BiSbO2Se (Cmmm) (-2.25% biaxial strain in the (001) plane) was studied in PBEsol, where its energy difference ΔE with respect to the unstrained lattice equals 11.10 meV per atom and its mean in-plane stress σ∥ (positive = tensile) equals -4.675 GPa.

Measurements on unstrained Ta2O5 (Pmmm) find a volume of 12.73 Å³/atom (diffraction). Within SevenNet-l3i5 (machine-learned potential), Ta2O5 (C2/m) (-1.2% uniaxial strain along [100]) (remark: doubtful: it relaxed to a cell whose proportions differ from the given one's by over 8%) is found to have a volume of 18.4 Å³ per atom.

Experimentally, Co2B (I4/mcm) has a saturation moment per atom of 0.5222 μB (single crystal, easy-axis spontaneous magnetization from Arrott-Belov plots). Co2B (I4/mcm) was studied in r2SCAN (remark: doubtful: two programs disagree under PBEsol), where its net magnetic moment μ equals 0.89 μB/atom.

MoSn2S2Se4 (P3m1) (at 3 GPa) was studied in r²SCAN+rVV10, where its volume change equals -6.819 %.

V4CdO10 (Amm2) was studied in HSE06, where its net magnetic moment μ equals 0.13 μB/atom.

TiF3 (Pm-3m) was studied in MACE-MPA-0 (machine-learned potential), where its longitudinal wave speed cL in a polycrystal equals 7.105 km/s, its aggregate shear-wave velocity VS equals 3.539 km/s and its ΘD (elastic) equals 474.0 K.

La12CoAuIn4 (P-62m) was studied in r²SCAN+rVV10, where its density of electronic states g(E) within roughly 0.4 eV on either side of the Fermi level equals 1.071 states/eV per atom.

Within r2SCAN, ZrFeCo4 (F-43m) is found to have an a of 6.733 Å, a ρ_calc of 8.332 g cm⁻³ and a mean distance to the closest neighbouring atom of 2.513 Å.